Computed values

PbTi2O5 in Pmmn, (100) slab, 3.7 Å film by HSE12s → theoretical energy band gap 5.25 eV
ScAu5 in P-62m, cadmium incorporated on the gold sublattice (Cd_Au) (next to 10 Au and 2 Sc), 1 in 30 by DFT-PBEsol → density of electronic states g(E) within roughly 0.4 eV on either side of the Fermi level 0.493 states/eV per atom
CuMn2S4 in I41/amd, cobalt incorporated on the manganese sublattice (Co_Mn), 1 in 8 by MACE-MPA-0 (machine-learned potential) → energy of substitution 0.46 eV
Cd3HgS3Se in Cm, (010) surface, 8.4 Å film by DFT (LDA) → ionization energy 5.97 eV
Pd3AuBi2Sb6 in R-3, (0001) slab, 11.1 Å film by DFT-PBEsol → vacuum work function 4.20 eV
Ti3InN in C2/m, (100) slab, 13.3 Å film by r²SCAN+SOC → specific surface energy 1.68 J/m2
AgTlI2 in I4/mcm by DFT-HSE06 → cell volume per atom 35.2 A^3/atom; vs experiment: volume = 33.30 Å³/atom (diffraction)
CaGeO3 in C2/c, (001) slab, 10.7 Å film by DFT-PBEsol → specific surface energy 0.76 J/m2